Task: estimate the DFT-PBE result for NbAs2 (space group C2/m).
Answer: mean atomic volume 18.4 Å^3/atom
Experiment gives NbAs2 (C2/m) a volume of 18.01 Å³/atom (295 K, diffraction).

Task: estimate the DFT-PBEsol result for Si3Sb4 (space group P63/m) (+3% uniaxial strain along [1-100], other dimensions held).
Answer: nearest-neighbor distance averaged over all atoms 2.635 Å, min. Si–1NN distance 2.611 Å and longest center-to-vertex distance in the Si coordination polyhedron 2.685 Å

Task: estimate the DFT-PBE result for B2 NbRu.
Answer: mean atomic volume 15.9 Å^3/atom
In experiments on it, the volume is 16.14 Å³/atom (diffraction).

Q: What does DFT-PBEsol give for PtNi3Si4 (space group Pm)?
A: The formation energy is -0.63 eV per atom.

Task: estimate the DFT (r2SCAN) result for LiNbO3-type magnesium metasilicate.
Answer: bulk modulus K 243 GPa
In the lab, MgSiO3 (Ca-poor pyroxene) shows a bulk modulus of 108 GPa (adiabatic).

Task: estimate the DFT-PBE result for Sc3AlO6 (space group R3).
Answer: mean atomic volume 11.0 Å^3/atom

Q: What does DFT-PBE give for HfOs2 (space group P63/mmc)?
A: The electronic DOS in a window of about ±0.4 eV centered on the Fermi energy is 0.895 states/eV per atom.

Task: estimate the hybrid DFT (HSE06) result for bismuth(III) telluride (space group R-3m).
Answer: computed band gap 0.55 eV
When Bi2Te3 (R-3m) is measured, the band gap is 0.15 eV (tellurobismuthite).

Q: What does DFT-PBEsol give for iron(II) sulfate (space group Cmcm) (on the lattice of FeSeO4)?
A: The net magnetization is 0.56 μ_B/atom.

Q: What does DFT-PBE give for Fe2Ir3PdNi2 (space group Pmm2) (remark: not the ground state; doubtful)?
A: The electronic DOS in a window of about ±0.2 eV centered on the Fermi energy is 1.017 states/eV per atom.

Q: What does DFT-PBEsol give for zirconium germanate (space group I-4m2)?
A: The conduction-band effective mass is 0.61 m₀.

Q: What does DFT (LDA) give for CaLa2TiO6 (space group P21/c) (+0.75% uniaxial strain along [010])?
A: The strain energy per atom is 0.345 meV atom⁻¹ and the longitudinal stress in uniaxial tension (+) or compression (−) is 1.128 GPa.